First-principles data

| crystal | symmetry | system | expt. | method | remark | result |
|---|---|---|---|---|---|---|
| cubic perovskite calcium zirconium oxide | - | Nb$_\text{Zr}$, 12.5% Nb | - | AM05 | doubtful | net spin moment of the cell 0.333 μB; largest spin moment on one atom 0.094 μB |
| Au3Cu3Sn2 | Amm2 | Ag substituting for Au (site 2 of 2), 16.7% Ag | - | PBE+D3(BJ) | - | density of states within about 0.4 eV of the Fermi level 0.279 states/eV per atom |
| trigonal PtPd$_{2}$ | P$\bar{3}$m1, No. 164 | Ni$_\text{Pd}$ (next to 12 Pd), 1 in 16 | - | GGA-PBE | - | lattice constant a 2.776 Å; lattice constant c 13.70 Å; mean distance from the doped site to its 12 nearest neighbours 2.754 Å; change in volume per atom -0.884 % |
| cubic CsHgBr$_{3}$ | Pm$\bar{3}$m, No. 221 | - | CsHgBr3 (trigonal noncentrosymmetric, P32): band gap 3.0 eV (powder, UV-vis diffuse reflectance) | HSE | - | calculated band gap 0.0 eV |
| hexagonal germanium carbide | P$\bar{6}$m2, No. 187 | two-dimensional (2D) nanosheet, 2 layers | - | DFT-LDA | doubtful | ionization energy 4.7 eV |
| zinc-blende SiGe | F-43m | (110) surface, 9.8 Å film, hydrogen-capped | - | HSE06@PBE | - | ionization energy 4.8 eV |
| Nb2AsP | Cm | Hf substituting for Nb (site 5 of 6), 16.7% Hf | - | GGA-PBEsol | - | lattice constant a 12.07 Å; lattice constant b 3.374 Å; lattice constant c 10.24 Å; mean distance from the doped site to its 6 nearest neighbours 2.624 Å; change in volume per atom 2.030 % |
| tetragonal TeMoO$_{6}$ | P4mm, No. 99 | - | - | LAK | - | calculated band gap 0.9 eV |
| L12 Ni$_{3}$Mn | - | - | ordered moment 3.18 μB (for Mn, ordered alloy, average Mn moment) | revPBE | - | density of states within about 0.2 eV of the Fermi level 1.035 states/eV per atom; spin polarisation near the Fermi level 10.46 %; largest spin moment on one atom 3.021 μB |
| monoclinic hafnia (001) | P2$_{1}$/c, No. 14 | 13.2 Å film | - | GGA-PBE | - | ionization energy 7.0 eV |
| trigonal Ga$_{4}$Se$_{3}$S | P3m1, No. 156 | Zn$_\text{Ga}$ (site 3 of 4), under -2.4% of biaxial strain in the (0001) plane, 1 in 16 | - | DFT-LDA | - | calculated widest gap near the Fermi level 0.935 eV; calculated gap between filled and empty levels 0.000 eV |
| trigonal InGaO$_{2}$ | P3m1, No. 156 | - | - | PBE+D3(BJ) | - | energy of formation -1.3 eV/atom |
| InGaN2 | P3m1 | neutral In vacancy, 36-atom cell, from the pure elements | - | GGA-PBEsol | - | defect formation energy 6.2 eV |
| cubic Fe$_{3}$NiO$_{4}$ | Pm$\bar{3}$m, No. 221 | - | - | GGA-PBE | - | density of states within about 0.4 eV of the Fermi level 0.861 states/eV per atom; spin polarisation near the Fermi level -83.41 %; largest spin moment on one atom 3.683 μB; energy of mixing from FeO and NiO in the Fm-3m structure -3.750 meV/atom |
| Hf2ZrS4TeSe | Cm | - | - | PET-OMAD-S+D3(BJ) (machine-learned potential) | - | energy of formation -1.5 eV/atom |
| tetragonal ZrRuO$_{4}$ | I4$_{1}$md, No. 109 | - | - | GGA-PBE | - | calculated band gap 0.0 eV |
| Sn2BiSb3Te8 | Cm | sheet, 1 layer | - | GLLB-SC | - | mean electron mass 0.12 m_e |
| trigonal antimony triiodide | - | two-dimensional (2D) nanosheet, 1 layer | - | DFT-LDA | - | ionization energy 6.3 eV |
| trigonal TaWC | P3m1, No. 156 | - | - | DFT-LDA | doubtful: it includes the strain energy of another functional's geometry | energy of formation -0.4 eV/atom |
| monoclinic Ni$_{2}$GeSi (010) | P2$_{1}$/m, No. 11 | 6.9 Å film | - | GGA-PBE | - | work function 4.7 eV |
| SnSi4C5 | R3m | As substituting for C (site 3 of 5), 1 in 20 | - | DFT-LDA | doubtful | substitution energy 2.3 eV |
| Fe$_{3}$Ni$_{2}$ | - | film, in (0001) orientation,, about 8 Å thick ({111} on the underlying cubic axes), with Ru for the outermost Fe | - | GGA-PBE | doubtful | density of states within about 0.2 eV of the Fermi level 1.134 states/eV per atom |
| monoclinic InGa$_{2}$AlP$_{4}$ (010) | Cm, No. 8 | 7.8 Å film | - | GGA-PBEsol | - | electron affinity 3.9 eV |
| trigonal magnesium germanium nitride | P3m1, No. 156 | In$_\text{Ge}$, 1 in 9 | - | DFT-LDA | doubtful: it includes the strain energy of another functional's geometry | substitution energy 1.2 eV |